cubic PbHgCa₂ (space group Fm3̄m, No. 225)
functional: r2SCAN
atomic volume: 28.5 Å³ per atom

monoclinic LiNa₄SbO₅ (space group C2/m, No. 12)
functional: r2SCAN
atomic volume: 12.1 Å³ per atom

orthorhombic ScMgAgF₆ (space group Imma, No. 74)
functional: r2SCAN
atomic volume: 16.1 Å³ per atom

BaNdON (space group P21/c)
functional: PBE
atomic volume: 22.4 Å³ per atom

monoclinic MgMnO₅P (space group C2/c, No. 15)
functional: r2SCAN
atomic volume: 10.8 Å³ per atom

Mg5TeO6(TeO3)2 (space group R3)
functional: r2SCAN+rVV10
atomic volume: 12.5 Å³ per atom

triclinic Ca(H₂PO₄)₂·H₂O (space group P1̄, No. 2)
functional: r2SCAN+rVV10
atomic volume: 10.2 Å³ per atom
experiment: volume 10.47 Å³/atom (diffraction)

tetragonal SnGe₂P₄ (space group I4̄, No. 82)
functional: r2SCAN
atomic volume: 22.3 Å³ per atom